Computed values

compound & space group & system & method & remark & result & measured \\
\hline
Gd2S2Te & P-3m1 & - & HSE06 & - & largest spin moment on one atom 6.870 μB & - \\
iron antimonate & I41md & (001) in-plane biaxial strain of -1.2% & r²SCAN & - & volume 10.9 Å³/atom & - \\
Y4PdAu2Zn & R-3m & - & optB86b-vdW & doubtful: it includes the strain energy of another functional's geometry & formation energy -0.78 eV/atom & - \\
Sr3SnS & Pm-3m & - & optB86b-vdW & - & volume 35.3 Å³/atom & - \\
Ti4Ag3AuZn8 & I4/mmm & - & MS0 & - & density of states within about 0.4 eV of the Fermi level 0.852 states/eV per atom & - \\
Pd2AuCuSn4 & P-31m & - & r²SCAN & - & density 9.654 g/cm³; mean distance to the nearest neighbour 2.696 Å; lattice constant a 7.182 Å; lattice constant c 10.95 Å & - \\
V7Sn & I4/mmm & - & HSE06 & - & density of states within about 0.2 eV of the Fermi level 0.818 states/eV per atom; shear modulus (Hill average) 42.07 GPa; Young's modulus (Hill average) 117.8 GPa; elastic constant C11 294.3 GPa; elastic constant C12 144.1 GPa; elastic constant C13 146.7 GPa & - \\
La3Co2Sn7 & Cmmm & - & PBEsol & - & lattice constant a 4.565 Å; lattice constant b 27.39 Å; lattice constant c 4.571 Å; density 7.933 g/cm³; mean distance to the nearest neighbour 2.752 Å & a = 4.59, b = 27.6, c = 4.6 Å (diffraction, on the paper's own axes) \\